With Tersoff (force field), we obtain for 2H-GeSi (+2.4% biaxial strain in the (10-10) plane) a lowest optical phonon at the zone centre (negative if imaginary) of 126.7 cm⁻¹.
With DFT-PBE, we obtain for epsilon-FeSi (P213) a volume of 11.0 Å³ per atom.
Calculations on WZ indium(III) phosphide with GFN1-xTB (tight binding) yield a bulk modulus of 68 GPa. When InP (cubic, F-43m) is measured, the bulk modulus is 71 GPa.
Calculations on B4N3P (P-43m) with DFT-PBEsol yield a volume of 7.3 Å³ per atom.
With MACE-MPA-0 (machine-learned potential), we obtain for thortveitite-type cadmium pyroarsenate a volume of 14.5 Å³ per atom. Experimentally, Cd2As2O7 (C2/m) has a volume of 13.55 Å³/atom (293 K, diffraction).
Calculations on CHf3N3V (Amm2) (spins ferromagnetic) with DFT-r2SCAN yield a net magnetic moment of 0.20 μB per atom.
With MACE-MPA-0 (machine-learned potential), we obtain for the sodium silver sulfide NaAgS (I4/mmm) a volume of 28.2 Å³ per atom.
With PET-OMat-S (machine-learned potential), we obtain for As8Ge3K4Na4Si (C2) (-2.4% biaxial strain in the (001) plane) an energy relative to the unstrained cell of 3.538 meV/atom and a mean in-plane stress, positive in tension of -0.836 GPa.
With DFT-r2SCAN, we obtain for HfZrTi2O8 (Cm) (remark: doubtful) a mean electron effective mass of 2.35 electron masses.
Calculations on HfO8Si2Zr (I-4m2) (-4.5% biaxial strain in the (110) plane) with AM05 yield a calculated band gap of 4.72 eV.
Calculations on alpha-gallia (+1% uniaxial strain along [0001]) with DFT-PBEsol yield a hole mass (harmonic mean over directions) of 1.311 m_e, an energy relative to the unstrained cell of 0.779 meV/atom and a uniaxial stress, positive in tension of 2.806 GPa.
With DFT-PBEsol, we obtain for Cs2S3 (Cmc21) (+5.4% shear strain between [010] and [001]) a mean electron effective mass of 0.64 electron masses.
Calculations on hcp copper (P6_3/mmc) (+3% biaxial strain in the (11-20) plane) with DFT-r2SCAN yield a density of states within about 0.2 eV of the Fermi level of 0.309 states/eV per atom, a mean Fermi velocity of 10.30 10⁵ m/s, an energy relative to the unstrained cell of 16.05 meV/atom and a mean in-plane stress, positive in tension of 7.663 GPa.
Calculations on CdHgZn2S4 (Cm) with DFT-r2SCAN yield a formation energy of -0.70 eV per atom.
Calculations on the barium aluminum hafnium oxide BaAl2HfO6 (R32) with PBE0 yield a calculated smallest direct gap of 5.579 eV.
With DFT-PBEsol, we obtain for the indium aluminum nitride InAlN2 (P3m1) (+0.5% biaxial strain in the (0001) plane) a lattice constant a of 3.324 Å, a lattice constant c of 5.433 Å, a density of 5.425 g/cm³, a mean distance to the nearest neighbour of 1.957 Å, a shortest distance from N to its first shell of neighbours of 1.868 Å and a longest distance from N to its first shell of neighbours of 2.179 Å.